{"compound": "orthorhombic HfZr2SiO8", "space_group": "#38", "method": "r²SCAN", "remark": "doubtful: it includes the strain energy of another functional's geometry", "heat of formation [eV/atom]": -3.30}
{"compound": "monoclinic Ge3Si3N8", "space_group": "#6", "system": "+3% [100]/[010] shear strain", "method": "LDA", "effective mass of electrons [m0]": 0.39}
{"compound": "tetragonal La2NiLiSb4", "space_group": "#115", "system": "+2% biaxial strain parallel to (100)", "method": "PBE", "computed energy gap [eV]": 0.00}
{"compound": "L12 Au3Ni", "space_group": "#221", "system": "P = 2 GPa", "method": "r²SCAN", "average electron speed at the Fermi level [10⁵ m/s]": 5.044}
{"compound": "Pb2ZrTiO6", "space_group": "R3m", "method": "PW91", "computed energy gap [eV]": 2.48}
{"compound": "cubic BaTiO3", "space_group": "#221", "system": "+2% biaxial strain parallel to (001)", "method": "rigid-ion Morse (force field)", "energy difference ΔE with respect to the unstrained lattice [meV atom⁻¹]": 6.257, "⟨σ∥⟩ (tension positive) [GPa]": 3.804}
{"compound": "LaLuGa2O6", "space_group": "I-42m", "method": "PBEsol", "remark": "doubtful: the result may have an error that comes from the set-up or the analysis", "effective mass of electrons [m0]": 0.51}
{"compound": "tetragonal AlGaSb2", "space_group": "#115", "method": "TASK", "mh* (harmonic average over directions) [m0]": 0.147}
{"compound": "tetragonal SnPbSe2", "space_group": "#123", "method": "MACE-MPA-0 (machine-learned potential)", "cell volume per atom [Å3/atom]": 29.0}
{"compound": "L10 NiFe", "space_group": "P4/mmm", "system": "+2% biaxial strain in the (001) plane", "method": "LDA", "density of states within about 0.2 eV of the Fermi energy [states/eV per atom]": 0.698, "average electron speed at the Fermi level [10⁵ m/s]": 4.025, "spin polarization ratio near the Fermi energy [%]": -39.40, "largest on-site spin moment [Bohr magnetons]": 2.505, "observed": "unstrained Fe0.5Ni0.5 (alloy, Fm-3m): ordered moment = 2.54 μB (single crystal, for Fe, 300 K, disordered, neutron scattering)"}
{"compound": "monoclinic In4N2PSb", "space_group": "#8", "system": "+1% biaxial strain parallel to (001)", "method": "PET-OMat-S (machine-learned potential)", "energy difference ΔE with respect to the unstrained lattice [meV atom⁻¹]": 1.150, "⟨σ∥⟩ (tension positive) [GPa]": 0.798}
{"compound": "tetragonal HoInV2O8", "space_group": "#126", "method": "PBE+U", "remark": "4f levels left out", "computed k-mesh bandgap (can be wider than the actual bandgap, values under 0.1 eV given as 0) [eV]": 1.41}
{"compound": "ZnBi2Te4", "system": "sheet", "method": "PBEsol", "electron affinity χ [eV]": 4.53}
{"compound": "Rb2BiNbO6", "space_group": "Fm-3m", "method": "GW (G0W0 from PBE)", "computed Eg (direct) [eV]": 1.152}
{"compound": "trigonal Se", "space_group": "P3221", "system": "+1.6% biaxial strain in the (10-10) plane", "method": "r²SCAN+D4", "computed energy gap [eV]": 0.98, "observed": "unstrained Se (hexagonal selenium, P3121): band gap = 1.8 eV (quoted experimental value)"}
{"compound": "zinc-blende GaAs", "system": "-1% biaxial strain parallel to (110)", "method": "PBEsol", "mh* (harmonic average over directions) [m0]": 0.084, "energy difference ΔE with respect to the unstrained lattice [meV atom⁻¹]": 2.357, "⟨σ∥⟩ (tension positive) [GPa]": -1.553, "observed": "unstrained GaAs (F-43m): hole mass = 0.45 m_e (300 K)"}